Simulation summary

CrB-type manganese monoboride was studied in revTPSS, where its mean atomic volume equals 8.2 Å³ per atom. Measurements on MnB (Pnma) find a volume of 8.58 Å³/atom (diffraction).
MgHf4TiCo5Sb5Te in P3m1 was studied in r²SCAN, where its mean atomic volume equals 19.7 Å³ per atom.